DFT results

Ga₂Ni₂LaMg [P-3m1, No. 164] | r2SCAN | lattice constant a 4.202 Å | lattice constant c 7.046 Å | density 6.473 g/cm³ | mean distance to the nearest neighbour 2.603 Å | shortest distance from Mg to its first shell of neighbours 2.625 Å | longest distance from Mg to its first shell of neighbours 2.826 Å
C₂₀H₈Br₂Mn₂O₈S₂ [P-1, No. 2] | r2SCAN (remark: doubtful) | hole mass (harmonic mean over directions) 4.130 m_e
bcc Nb, under biaxial strain of +0.8% in the (110) plane | r2SCAN | density 8.532 g/cm³ | mean distance to the nearest neighbour 2.846 Å | shortest distance from Nb to its first shell of neighbours 2.846 Å | longest distance from Nb to its first shell of neighbours 2.882 Å | strain normal to the (110) plane -1.096 %; vs experiment: unstrained Nb (Im-3m): density 8.6 g/cm³ (wire)
Fe₂MnSi [Fm-3m, No. 225] | BEEF-vdW | net magnetic moment 0.75 μB/atom; vs experiment: saturation moment per atom 0.55 μB (polycrystal, 3 K, vibrating sample magnetometry)
cubic ScB₁₂, at a pressure of 6 GPa | MACE-MPA-0 (machine-learned potential) | volume 7.6 Å³/atom; vs experiment: ScB12 (Fm-3m) at ambient pressure: volume 7.80 Å³/atom (diffraction)
SnCs₂F₆ [Fm-3m, No. 225] | r2SCAN | static dielectric constant 5.8
MnCs₃Cl₅ [I4/mcm, No. 140] | r2SCAN | net magnetic moment 0.56 μB/atom
AgPd₂Sr₂ [C2/c, No. 15] | PET-OMAD-S (machine-learned potential) | shear modulus (Hill average) 22.88 GPa | Young's modulus (Hill average) 60.39 GPa | energy relative to the Immm structure 10.29 meV/atom | Poisson's ratio (Hill average) 0.320 | longitudinal speed of sound in a polycrystal 3.510 km/s | transverse speed of sound in a polycrystal 1.807 km/s